CuO, sheet by PBE+D2 -> E_vac − E_F 4.71 eV
HfTe₂ (hafnium ditelluride), neutral Te-on-Hf antisite in a sheet, 36-atom supercell by PBEsol -> E_vac − E_F 4.66 eV
hexagonal NbC (niobium carbide) (P6₃/mmc), (101̄0)-oriented surface, slab thickness = 8.0 Å by PBEsol -> E_vac − E_F 3.58 eV [measured: NbC (Fm-3m): work function = 4.02 eV (298 K)]
(110)-oriented body-centered cubic tantalum surface, slab thickness = 11.6 Å by PBEsol -> E_vac − E_F 4.84 eV [measured: work function = 4.8 eV (bcc, single crystal, (110) face, thermionic emission)]
trigonal NbS₂ (niobium disulfide) (P3̄m1), freestanding sheet, 1-layer by PBE+D2 -> E_vac − E_F 5.33 eV
(010)-oriented orthorhombic WMo surface (Cmmm), slab thickness = 4.4 Å by rev-vdW-DF2 -> E_vac − E_F 4.68 eV
AgCu2Sn (P21/m), (010) surface, 8.9 Å film by revPBE -> E_vac − E_F 4.21 eV
(110)-oriented tetragonal CrFeNiCu surface (P4mm), slab thickness = 5.2 Å by PBE (remark: doubtful) -> E_vac − E_F 4.47 eV
HfTaTe4 (P2/m), sheet, 2 layers by optB88-vdW -> E_vac − E_F 4.70 eV
NiSi (Pmmn), (110) surface, 8.8 Å film by r2SCAN -> E_vac − E_F 4.86 eV [measured: NiSi (Pnma): work function = 4.82 eV]
TaW3 (R-3m), (0001) surface, 4.6 Å film by PBE -> E_vac − E_F 3.79 eV
Cr3B4 (Immm), (100) surface, 4.3 Å film by PBEsol (remark: doubtful) -> E_vac − E_F 4.89 eV [measured: Cr3B4 (Immm): work function = 3.14 eV (298 K)]
(110)-oriented fct CoPt surface, slab thickness = 11.4 Å by PBE -> E_vac − E_F 5.07 eV
(001)-oriented rock-salt zirconium nitride surface, slab thickness = 11.5 Å by PBE -> E_vac − E_F 2.29 eV [measured: ZrN (Fm-3m): work function = 3.9 eV]
CdI2-type titanium ditelluride, freestanding sheet, 1-layer by PBEsol+D3(BJ)-ATM -> E_vac − E_F 4.74 eV [measured: TiTe2 (1T-CdI2 type, P-3m1): work function = 5.5 eV ((001) face, very-low-energy electron diffraction)]
CrB-type BaPb (Cmcm), (001) surface, 14.4 Å film by PBEsol -> E_vac − E_F 2.99 eV
(100)-oriented B11 ZrAg surface (P4/nmm), slab thickness = 8.6 Å by LDA -> E_vac − E_F 3.75 eV
(010)-oriented monoclinic PdNi₃Si₄ surface (P2₁/m), slab thickness = 6.8 Å by r2SCAN -> E_vac − E_F 4.73 eV
trigonal Ta₂N (ditantalum nitride) (P3̄1m), (101̄0)-oriented surface, slab thickness = 9.1 Å by r2SCAN -> E_vac − E_F 4.09 eV
(0001)-oriented rhombohedral Li₃Ga₂ surface (R3̄m), slab thickness = 18.4 Å by r2SCAN -> E_vac − E_F 4.33 eV
(100)-oriented monoclinic WMo₅ surface (P2/m), slab thickness = 8.1 Å by r2SCAN -> E_vac − E_F 4.07 eV
(100)-oriented tetragonal WTiO₄ surface (I4̄m2), slab thickness = 3.9 Å by WC -> E_vac − E_F 3.87 eV
trigonal PbGeCTe (P3m1), freestanding sheet, 2 ML by rev-vdW-DF2 (remark: doubtful) -> E_vac − E_F 4.30 eV
(010)-oriented orthorhombic TiIrSi₂ surface (Pmc2₁), slab thickness = 9.3 Å by PBEsol -> E_vac − E_F 4.81 eV
monoclinic TaAs₂ (tantalum diarsenide) (C2/m), (100)-oriented surface, slab thickness = 16.2 Å by PBE -> E_vac − E_F 4.88 eV
(001)-oriented orthorhombic NiAl₂ surface (Immm), slab thickness = 4.0 Å by PBE -> E_vac − E_F 4.14 eV
tetragonal AgO (silver(II) oxide) (P4₂/mmc), (101)-oriented surface, slab thickness = 11.1 Å by PBEsol -> E_vac − E_F 5.53 eV
(101̄0)-oriented trigonal ZrTi₂N₃ surface (P3̄m1), slab thickness = 10.6 Å by PBEsol -> E_vac − E_F 4.00 eV
(110)-oriented tetragonal LaIrP surface (I4₁md), slab thickness = 4.4 Å by PBE -> E_vac − E_F 2.89 eV
Al₂SeS, neutral vacancy on the Al sublattice (next to 1 Al and 3 Se) in a sheet, 36-atom supercell by LDA (remark: doubtful) -> E_vac − E_F 5.86 eV
tetragonal NbP (niobium phosphide) (I4₁md), (110)-oriented surface, slab thickness = 8.2 Å by LDA -> E_vac − E_F 4.22 eV
(010)-oriented orthorhombic Ni₂GeSi surface (Pmc2₁), slab thickness = 5.6 Å by r2SCAN+rVV10 -> E_vac − E_F 4.45 eV